When SrCu2S2 [I4/mmm] is calculated with AM05, the volume is 17 Å³/atom.

We ran GGA-PBE on Hg4SSeTe2 [P2/m] and found that its volume is 26 Å³/atom.

Experimentally, Na2CuF4 (P21/c) has a volume of 12.26 Å³/atom (diffraction). We ran PBE+D3(BJ) on Na2CuF4 [P2_1/c] and found that its volume is 12 Å³/atom.

We ran PBE+D3(BJ) on Mo3ReS8 [Pmm2] (+1% uniaxial strain parallel to [100]) and found that its volume is 17 Å³/atom.

When BaInP [I4_1md] is calculated with PET-OMAD-S (machine-learned potential), the volume is 29 Å³/atom.

We ran GGA-PBE on HfTiN2 [P4/mmm] and found that its volume is 11 Å³/atom.

We ran PBE+D3(BJ) on SnGeGaSb3Te8 [Pm] (-2.4% uniaxial strain along [010]) and found that its volume is 29 Å³/atom.

Measurements on Sn (Fd-3m) find a volume of 34.19 Å³/atom (diffraction). We ran MACE-MPA-0 (machine-learned potential) on α-Sn [Fd-3m] and found that its volume is 36 Å³/atom.

We ran GFN1-xTB (tight binding) on SnGe2 [P-6m2] (-1% biaxial strain in the (0001) plane) and found that its volume is 27 Å³/atom.

When Mg3ZnO4 [P4/mmm] (-2.4% uniaxial strain parallel to [001]) is calculated with PET-OMat-S (machine-learned potential), the volume is 10 Å³/atom.

When ScMn5Sn2C2 [I4/mmm] (+1.5% biaxial strain in the (110) plane) is calculated with MACE-MPA-0 (machine-learned potential), the volume is 14 Å³/atom.

When Mg2Co [P6_222] is calculated with GGA-PBEsol, the volume is 17 Å³/atom.

We ran GGA-PBEsol on Tl3NbS2Se2 [Fmm2] (-1.2% isotropic strain within the (001) plane) and found that its volume is 28 Å³/atom.

We ran MACE-MPA-0 (machine-learned potential) on SrCuHfO4 [I4mm] and found that its volume is 13 Å³/atom.

When CoNi2Si6 [Immm] is calculated with LDA, the volume is 13 Å³/atom.

Experiment gives unstrained GaN (P63mc) a volume of 11.52 Å³/atom (diffraction). We ran GFN1-xTB (tight binding) on zinc-blende GaN [F-43m] (+0.75% biaxial strain in the (001) plane) and found that its volume is 13 Å³/atom.

We ran r²SCAN on Sc3V3Tl2C2 [P-4m2] (remark: doubtful) and found that its volume is 16 Å³/atom.

In the lab, Fe (Im-3m) shows a volume of 11.73 Å³/atom (diffraction). When bcc Fe [Im-3m] is calculated with GGA-PBE, the volume is 11 Å³/atom.

When SnCSi6 [P-42m] is calculated with rev-vdW-DF2, the volume is 19 Å³/atom.

When LaY5Al2O12 [Cm] is calculated with r²SCAN, the volume is 13 Å³/atom.

We ran SCAN on KNaCr2Se4 [C2/m] (moments aligned ferromagnetically) and found that its volume is 22 Å³/atom.

We ran LDA on Ta3CN2 [R32] and found that its volume is 11 Å³/atom.

When ZnIn6SiN8 [Pm] is calculated with MACE-MPA-0+D3(BJ) (machine-learned potential), the volume is 15 Å³/atom.

When CoNi3Al4 [P4/mmm] (-0.75% isotropic strain within the (001) plane) is calculated with GGA-PBEsol, the volume is 12 Å³/atom.

We ran r²SCAN on MnCoPd3Ni3 [P-4m2] (-2% biaxial strain in the (001) plane) and found that its volume is 13 Å³/atom.

In experiments on Mn3Ta2O8 (I41/a), the volume is 11.81 Å³/atom (100 K, diffraction). We ran PBE+U on Mn3Ta2O8 [C2/c] and found that its volume is 14 Å³/atom.

When LaRh2InBi [I4mm] is calculated with GGA-PBEsol, the volume is 22 Å³/atom.

When ScAlN2 [P3m1] is calculated with GGA-PBEsol, the volume is 12 Å³/atom.

When CaAuAs [P63/mmc] (+2% biaxial strain in the (10-10) plane) is calculated with GGA-PBEsol, the volume is 22 Å³/atom.

We ran GGA-PBE on Li2TaNbO6 [R-3] (+3% uniaxial strain parallel to [11-20]) and found that its volume is 11 Å³/atom.

When ZrTa3Si8 [Cm] is calculated with GGA-PBEsol, the volume is 15 Å³/atom.

When Au2WS4 [P-42m] (-1.5% uniaxial strain along [110]) is calculated with PBE+D3(BJ), the volume is 24 Å³/atom.